RuCo₃Si₄ [#146], -0.5% uniaxial strain along [1-100] | SevenNet-0 (machine-learned potential) | V/N: 11 Å³/atom
NbWSe₄ [#164], -0.8% biaxial strain in the (0001) plane | rev-vdW-DF2 | theoretical band gap: 0.0 eV
TaRuCo₂ [#123] | PBEsol | bulk elastic modulus: 283 GPa
Na3AgO [Pm-3m] | LDA | bulk elastic modulus: 37 GPa
ordered NbSe₀.₅S₀.₅ [#187] | MACE-MPA-0 (machine-learned potential) | second-order elastic constant C44: 120.1 GPa
LaLuO₃ [#156], +0.75% uniaxial strain along [11-20] | PBEsol | average Poisson strain: -0.346 %
ordered Sn₀.₅Si₀.₂₅Ge₀.₂₅O₂ [#82] | MACE-MPA-0+D3(BJ) (machine-learned potential) (remark: without LO-TO splitting) | highest optical phonon frequency at Γ: 839 cm-1
MgZnTe2 [P3m1] | SevenNet-0 (machine-learned potential) | V/N: 32 Å³/atom
4H-Si | LAK | V/N: 20 Å³/atom [measured: Si (Fd-3m): volume = 20.02 Å³/atom (300 K, diffraction)]
PbHgSe₂, nanosheet, +1.5% biaxial strain in its plane | GLLB-SC | directional harmonic mean hole mass ⟨1/mh*⟩⁻¹: 1.105 mₑ
ScZnGaO₄ [#160], on the lattice of ScZnAlO4 | PBE | theoretical band gap: 2.6 eV
ordered Hf₀.₂₅Ti₀.₂₅Zr₀.₅S₂ [#121] | PBE | theoretical band gap: 0.7 eV
HFeSe₂ [#58], +4.5% biaxial strain in the (100) plane, other dimensions held | PBEsol | N(E) within ~0.2 eV of EF: 0.490 states/eV per atom | spin polarization P close to the Fermi level: -9.14 % | largest atomic spin magnetic moment: 0.969 μ_B
CoNiIn₂ [#123], -2.4% biaxial strain in the (001) plane | PBEsol (remark: without LO-TO splitting) | highest optical phonon frequency at Γ: 205 cm-1
VSeTe, nanosheet, +3% uniaxial strain along a shortest lattice vector, other dimensions held | r2SCAN+rVV10 | largest atomic spin magnetic moment: 1.279 μ_B | strain energy per atom: 7.047 meV/atom | 2D uniaxial stress σ (positive in tension): 2.122 N/m
stishovite (SiO₂) [#136] | BKS (force field) | V/N: 8 Å³/atom [measured: volume = 7.76 Å³/atom (diffraction)]
AlB2-type TiB2 [P6/mmm] | WC | ΔEf: -1.1 eV per atom [measured: formation enthalpy = -77.4 kcal/mol (298 K, oxygen bomb calorimetry)]
PtPdTe₄ [#10] | PBE | N(E) within ~0.2 eV of EF: 0.457 states/eV per atom
Ni₃ZnB [#221] | PBE | V/N: 11 Å³/atom
cubic Mg₂Sn | CHGNet 0.3.0 (machine-learned potential) | V/N: 26 Å³/atom [measured: volume = 25.73 Å³/atom (diffraction)]
ScNbO₄ [#115], at 12 GPa | PBEsol | relative change in volume ΔV/V0: -5.528 %
rock-salt VO, on the lattice of VN | PBEsol | net magnetic moment μ: 0.0 μB/atom
ordered AlTe₀.₂₅Se₀.₅S₀.₂₅ [#156] | PET-OMat-S+D3(BJ) (machine-learned potential) | V/N: 25 Å³/atom
MgGe2WO5 [P3m1] | vdW-DF-cx (remark: doubtful: it includes the strain energy of another functional's geometry) | ΔEf: -1.4 eV per atom
ZnO [P63mc] | r2SCAN | ΔEf: -1.7 eV per atom [measured: ZnO (hexagonal, P63mc): formation enthalpy = -348 kJ/mol (293 K)]
Sr₂NiWO₆ [#124] | CHGNet 0.3.0 (machine-learned potential) (remark: not the ground state) | V/N: 13 Å³/atom [measured: Sr2NiWO6 (I4/m): volume = 12.22 Å³/atom (diffraction)]
B₂NP [#115] | PBE | V/N: 9 Å³/atom
MoSeTe, nanosheet | r2SCAN | average in-plane Young's modulus Y2D: 95.42 N/m
HfZrTiN3 [Imm2] | LDA | N(E) within ~0.2 eV of EF: 0.389 states/eV per atom
NaNF₆ [#225] | PBE | theoretical direct band gap: 1.495 eV
La₂CdS₄ [#227] | PBE | bulk elastic modulus: 53 GPa
KLuSn₂O₆ [#123] | PBEsol | bulk elastic modulus: 161 GPa